NbCrMnGaC2 (P-6m2) was studied in PBEsol, where its B0 equals 198 GPa.
ZrMnFe (Amm2) was studied in r2SCAN, where its B0 equals 107 GPa.
Within PBEsol, CaMgCo2N2 (P-4m2) is found to have a B0 of 128 GPa.
Within r2SCAN, Zr2Ta2Os3Zn (R-3m) is found to have a B0 of 190 GPa.
Within r2SCAN, LiTa27O27 (P4/mmm) is found to have a B0 of 279 GPa.
Within r2SCAN+U+rVV10, Mg3Co9Si16O39(CN)F9 (P1) is found to have a B0 of 66 GPa.
Within r2SCAN+rVV10, HgCdTeSe (R3m) is found to have a B0 of 48 GPa.
Within r2SCAN, Ni5Zn (P63/mcm) is found to have a B0 of 196 GPa.
Within r2SCAN, Fe4N (Cmce) is found to have a B0 of 193 GPa. Experiment gives Fe4N (Pm-3m) a bulk modulus of 155 GPa (high-pressure X-ray diffraction at room temperature).
Ti4CrFeC4H2 (P4mm) was studied in r2SCAN, where its B0 equals 172 GPa.
Ti4MnIn2Al (P4/mmm) was studied in r2SCAN, where its B0 equals 102 GPa.
Within r2SCAN, ZrFe (Cmcm) is found to have a B0 of 112 GPa.
Cu3NbTe4 (P-42m) was studied in r2SCAN+rVV10, where its B0 equals 52 GPa.
U2Co3Al (R-3m) was studied in r2SCAN, where its B0 equals 159 GPa.
ZrN (P63/mmc) was studied in r2SCAN, where its B0 equals 258 GPa. In the lab, ZrN (Fm-3m) shows a bulk modulus of 248 GPa.
Within r2SCAN, Ta3Nb2Fe7 (P-3m1) is found to have a B0 of 191 GPa.